Crystal & Space group & System & measured & Functional & Remark & Result \\
\hline
Nb3CS2 & P-3m1 & - & - & PW91 & - & density of states within about 0.4 eV of the Fermi level 0.710 states/eV per atom \\
RuIrO4 & P21/c & -3% biaxial strain in the (001) plane & - & r2SCAN & - & lattice constant a 4.727 Å; lattice constant b 4.727 Å; lattice constant c 5.011 Å; density 10.60 g/cm³; mean distance to the nearest neighbour 1.959 Å; shortest distance from O to its first shell of neighbours 1.954 Å \\
CsLuS$_{2}$O$_{8}$ & C2/m, monoclinic & - & - & PBE & without LO-TO splitting & top optical phonon 1210 cm-1 \\
Ba2AgAuP2 & P-6m2 & - & - & PBE & - & density 6.687 g/cm³; mean distance to the nearest neighbour 2.878 Å; lattice constant a 4.487 Å; lattice constant c 9.134 Å; mean distance from the Ba site to its 12 nearest neighbours 3.453 Å \\
Sc2GaAlO6 & R3 & - & - & PBEsol & - & volume 10.3 Å³/atom \\
Cd$_{8}$S$_{7}$Se & P3m1, trigonal & - & - & HSE06+D3(BJ) & - & computed band gap 1.88 eV \\
MgAl2S4 & Pnma & +1.5% biaxial strain in the (010) plane & - & PBEsol & - & energy relative to the unstrained cell 3.710 meV/atom; mean in-plane stress, positive in tension 2.104 GPa \\
InGaZnO$_{4}$ & R3m, rhombohedral & +1% uniaxial strain parallel to [11$\bar{2}$0] & - & AM05 & - & energy relative to the unstrained cell 0.556 meV/atom; uniaxial stress, positive in tension 1.482 GPa \\
WTiO4 & P21/c & - & - & PBE & - & mean distance from the Ti site to its 6 nearest neighbours 2.027 Å \\
Cd2ZnO3 & C2/m & - & - & r2SCAN & - & volume 13.4 Å³/atom \\
Cs$_{2}$Cu$_{2}$TiSe$_{4}$ & P4$_{2}$/mcm, tetragonal & under biaxial strain of -2% in the (001) plane & unstrained Cs2Cu2TiSe4 (P42/mcm): volume = 27.08 Å³/atom (153 K, diffraction) & PET-MAD-S 1.6 (machine-learned potential) & - & volume 27.0 Å³/atom \\
Ag$_{2}$Zn & I4/mmm, tetragonal & - & - & PET-OMAD-S (machine-learned potential) & - & energy of formation -0.06 eV/atom \\
tausonite (SrTiO$_{3}$) & - & - & band gap = 3.25 eV (perovskite, indirect) & r2SCAN & - & computed band gap 2.23 eV \\
KBiHf$_{2}$O$_{6}$ & P4/mmm, tetragonal & - & - & r2SCAN & - & mean electron mass 0.47 m_e \\
ScZr$_{3}$Si$_{4}$ & Imm2, orthorhombic & under biaxial strain of +2% in the (001) plane & - & MACE-MPA-0 (machine-learned potential) & - & energy relative to the unstrained cell 13.65 meV/atom; mean in-plane stress, positive in tension 5.856 GPa \\
Si7C3Ge4 & R3m & - & - & PBE & - & volume 16.5 Å³/atom \\
PtPdIn2 & C2/m & - & - & PET-OMAD-S (machine-learned potential) & - & energy of formation -0.34 eV/atom \\
ZrTiNbN$_{3}$ & Imm2, orthorhombic & - & - & PBEsol & - & density of states within about 0.2 eV of the Fermi level 0.405 states/eV per atom \\
cubic K$_{3}$Bi & - & +1% uniaxial strain parallel to [110] & - & PBE0 & - & computed smallest direct gap 1.362 eV \\
4H-ZnS & P6$_{3}$mc, hexagonal & - & volume = 19.81 Å³/atom (4-layer polytype, diffraction) & WC & - & volume 19.2 Å³/atom \\
In$_{6}$P$_{2}$NAs$_{3}$ & P31m, trigonal & - & - & PBE & - & energy of formation -0.11 eV/atom \\
MoTe2 & - & sheet & - & r2SCAN & - & work function 4.66 eV \\
Mn$_{2}$Ni$_{2}$N & Cmmm, orthorhombic & - & - & PW91 & - & density of states within about 0.2 eV of the Fermi level 0.739 states/eV per atom; spin polarisation near the Fermi level -26.54 %; largest spin moment on one atom 2.653 μB \\
LiBiTi$_{2}$O$_{6}$ & R3, rhombohedral & ε$_{biax}$ = +3% in the (0001) plane, all other strains zero & - & PET-OMAD-S (machine-learned potential) & - & energy relative to the unstrained cell 17.49 meV/atom; mean in-plane stress, positive in tension 7.714 GPa \\